PoBr2 (P2_1/c) was studied in r²SCAN+rVV10, where its mean atomic volume equals 34.0 Å³/atom. Within r²SCAN+rVV10, Ag3SBr4Cl (Cm) (spin polarization neglected) is found to have a mean atomic volume of 26.1 Å³/atom. AuRb (P6_3/mmc) was studied in r²SCAN, where its mean atomic volume equals 37.0 Å³/atom. Experimentally, AuRb (Pm-3m) has a volume of 34.41 Å³/atom (293 K, diffraction). Within r²SCAN, AuLaSiH (P-3m1) is found to have a mean atomic volume of 17.6 Å³/atom. Within r²SCAN, NbAlPbSrO6 (P4_2/mmc) is found to have a mean atomic volume of 11.9 Å³/atom. KBH4 (F-43m) was studied in GGA-PBEsol, where its mean atomic volume equals 13.5 Å³/atom. Measurements on KBH4 (P42/nmc) find a volume of 12.01 Å³/atom (diffraction). Rh3MgSiB (P-62m) was studied in r²SCAN, where its mean atomic volume equals 12.5 Å³/atom. Within r²SCAN, LiNiGe (P4/nmm) is found to have a mean atomic volume of 15.1 Å³/atom. Within r²SCAN+rVV10, RbGeBr3 (R-3c) is found to have a mean atomic volume of 32.2 Å³/atom. Experiment gives RbGeBr3 (Pna21) a volume of 34.80 Å³/atom (diffraction). Within r²SCAN, Ru2Pd2Be3Al (P4/mmm) is found to have a mean atomic volume of 11.6 Å³/atom. Within rev-vdW-DF2, NaH3SSe (Cc) is found to have a mean atomic volume of 18.4 Å³/atom. Within r²SCAN, NbTiSbO6 (P2_1/c) is found to have a mean atomic volume of 12.9 Å³/atom. Within r²SCAN, Pt6TaSb (P2_1/m) is found to have a mean atomic volume of 16.2 Å³/atom. Within r²SCAN+rVV10, Be2MgCl6 (C2/m) is found to have a mean atomic volume of 20.9 Å³/atom. GaFeRh2 (Fm-3m) was studied in GGA-PBE, where its mean atomic volume equals 13.7 Å³/atom. Within r²SCAN+D4, TeCl6 (R-3) is found to have a mean atomic volume of 27.9 Å³/atom. Na2PdP2 (P4/mbm) was studied in r²SCAN+rVV10, where its mean atomic volume equals 17.5 Å³/atom. Within r²SCAN+rVV10, BaNO2Cl (Pmmn) is found to have a mean atomic volume of 18.6 Å³/atom. Cd2PoSe (Pmn2_1) was studied in r²SCAN, where its mean atomic volume equals 33.3 Å³/atom. NiTaH (Cmc2_1) was studied in r²SCAN, where its mean atomic volume equals 10.4 Å³/atom. Within r²SCAN, Be9N (R-3m) is found to have a mean atomic volume of 8.5 Å³/atom. Within r²SCAN, Zr3P2Te (R-3m) is found to have a mean atomic volume of 20.5 Å³/atom. Within r²SCAN+rVV10, TlMgMoO5H (Pna2_1) (spin polarization neglected) is found to have a mean atomic volume of 14.4 Å³/atom. In2Pd4S (P4/mmm) was studied in r²SCAN, where its mean atomic volume equals 17.4 Å³/atom. Within r²SCAN+rVV10, HgBr (I4/mmm) is found to have a mean atomic volume of 29.9 Å³/atom. When it is measured, the volume is 30.00 Å³/atom (diffraction). Within r²SCAN+rVV10, cubic Sn2K2O3 is found to have a mean atomic volume of 20.2 Å³/atom. In the lab, Sn2K2O3 (R-3m) shows a volume of 21.28 Å³/atom (diffraction). Within r²SCAN+rVV10, CsTlI2 (P4/mmm) is found to have a mean atomic volume of 41.4 Å³/atom. Ni2HgIn9 (P6/mmm) was studied in r²SCAN, where its mean atomic volume equals 23.3 Å³/atom. BePtSi3 (Cm) was studied in r²SCAN, where its mean atomic volume equals 15.6 Å³/atom. Ag7Mg (P-6m2) was studied in r²SCAN, where its mean atomic volume equals 17.4 Å³/atom. Al3TiZrSc (R-3m) was studied in r²SCAN, where its mean atomic volume equals 18.6 Å³/atom. Within GGA-PBEsol, TaRu3C (Pm-3m) is found to have a mean atomic volume of 12.9 Å³/atom.